With r²SCAN, we obtain for Pt as a dilute alloying solute in Ta4Nb2C5 [No. 12] an enthalpy of solution of Pt of 2.70 eV, an E_sol(Pt) at the solubility limit of 3.45 eV and a misfit volume of Pt of 4.1 Å^3.
Calculations on rock-salt SrO [Fm-3m] (gap: HSE06) with the Bethe-Salpeter equation (on r2SCAN's bands, from HSE06's gap) yield an optical gap (first bright exciton, based on the HSE06 fundamental gap) of 4.38 eV.
With r2SCAN+rVV10, we obtain for paraelectric lead bismuth niobate an enthalpy of formation of -2.20 eV per atom.
With r2SCAN+rVV10, we obtain for CuBe2GaTe4 [No. 121] a Wulff shape elongation of 1.02, a flatness of the crystal's equilibrium form of 1, a Wulff area ratio A_{hkl}/A_total for the dominant form of 65 %, a ⟨γ⟩_Wulff of 0.54 J/m^2, an energy of formation of a 5 nm nanocrystal of -0.263 eV per atom and a Wulff crystal sphericity of 0.91.
Calculations on MgCl6 [No. 2] with a hybrid's calculation of manganese's light (HSE06 ΔSCF on r2SCAN+U's structure, scaled to measurement) yield an emission energy E_em of Mn²⁺ of 1.528 eV.
Experiment gives ZrC (Fm-3m) a formation enthalpy of -1.073 eV/atom (298 K). Calculations on rock-salt zirconium carbide [No. 225] with PBEsol yield an enthalpy of formation of -0.92 eV per atom.
Calculations on In36ReTe18Se17 [No. 156] with r2SCAN+rVV10 yield an enthalpy of formation of -0.45 eV per atom.
With r²SCAN, we obtain for the (12-32) surface of Ba4IrO6 [R-3c] a surface energy of 0.82 J/m^2.